Calculated properties

formula	symmetry	case	experiment	method	remark	ionization energy [eV]
F3Lu (11-20)	P-3m1	film 3.9 angstroms in thickness	-	DFT-PBEsol	-	8.8
CaF2	Fm-3m	(110) surface, 9.4 Å film	CaF2 (Fm-3m): ionisation energy = 11.96 eV (printed as work function, counted from valence band top)	DFT-PBE	-	6.6
Si-I (0 0 1)	-	H-capped slab of thickness 10.9 Å	-	HSE06@PBE	-	5.4
Janus PtSSe	P3m1	two-dimensional crystal, 1-layer-thick film	-	DFT (LDA)	doubtful	6.5
orthorhombic GeS	Pnma	sheet, 1 layer	GeS (orthorhombic (GeS-type, Pnma)): ionisation energy = 5.7 eV (photoemission)	DFT (LDA)	-	5.4
CuGaSSe	Cc	(010) surface, 7.7 Å film	-	DFT (LDA)	-	5.4
I2Zn	P42/nmc	two-dimensional crystal, 2L	-	HSE06@PBE	-	6.6
F2Sr	-	(111)-cut slab, slab thickness of about 10 Å	-	DFT-r2SCAN	-	8.2
Mg4S3Te	P3m1	(11-20) surface, 10.4 Å film	-	DFT-PBEsol	-	5.5
2H-AlN (10-10)	-	film 13.6 angstroms in thickness	AlN (P63mc): ionisation energy = 9.5 eV (air-exposed epitaxial film, unchanged after sputter and anneal, synchrotron ARUPS)	DFT-PBE	-	5.6
hexagonal Br3CdCs (10-10)	-	film 6.6 angstroms in thickness	-	DFT-r2SCAN	-	6.1
chalcopyrite AgGaS2	I-42d	(110) surface, 10.0 Å film	-	DFT-PBEsol	-	6.0
FH4N (10-10)	P63mc	film 7.5 angstroms in thickness	-	PW91	-	6.8
PbS2Sn (0 1 0)	Amm2	film 4.1 angstroms in thickness	-	HSE06@PBE	-	5.5
α-V2O5	Pmmn	(010) surface, 17.3 Å film	-	DFT-PBEsol	-	6.6
AlBGaInSb4 (0 1 0)	Cm	film 6.4 angstroms in thickness	-	DFT (LDA)	-	5.0